MS2 run on monoclinic ClKO3 finished: a = 4.671 Å, cell parameter along the b axis = 5.598 Å, lattice constant c = 7.084 Å, beta = 109.11 degrees [lab value: a = 4.657, b = 5.591, c = 7.099 Å (single crystal, single-crystal X-ray diffraction, on the paper's own axes)]
revTPSS run on K2O3Si (P21/c, no. 14) finished: formation energy per atom = -2.36 eV atom⁻¹ [lab value: K2O3Si (phase not stated): formation enthalpy = -365.9 kcal/mol, or -2.644 eV/atom (298 K)]
AM05 run on matlockite-type BaClF (P4/nmm, no. 129) finished: orientation-averaged shear modulus G = 19.0 GPa, orientation-averaged Young's modulus = 49.6 GPa, Poisson coefficient ν in the isotropic approximation = 0.306, elastic constant C11 = 70.9 GPa, elastic constant C12 = 23.4 GPa, elastic constant C13 = 33.8 GPa [lab value: C11 = 71.9 GPa (sound velocities), C12 = 28.2 GPa (sound velocities), C13 = 31.9 GPa (sound velocities)]
rev-vdW-DF2 run on orthorhombic BeN2Si (Pna21, no. 33) finished: formation energy per atom = -1.36 eV atom⁻¹
r²SCAN+D4 run on stibiocolumbite (NbO4Sb) finished: εs = 64.6
HSE06+D3 run on N2OSi2 (Cmc21, no. 36) finished: atomic volume = 11.6 Å3/atom [lab value: volume = 11.81 Å³/atom (diffraction)]
r²SCAN run on B1 IK finished: formation energy per atom = -1.71 eV atom⁻¹ [lab value: formation enthalpy = -78.88 kcal/mol, or -1.71 eV/atom (298 K)]
r²SCANh run on ErPdSb (F-43m) (remark: 4f levels left out) finished: calculated Eg (direct) = 1.42 eV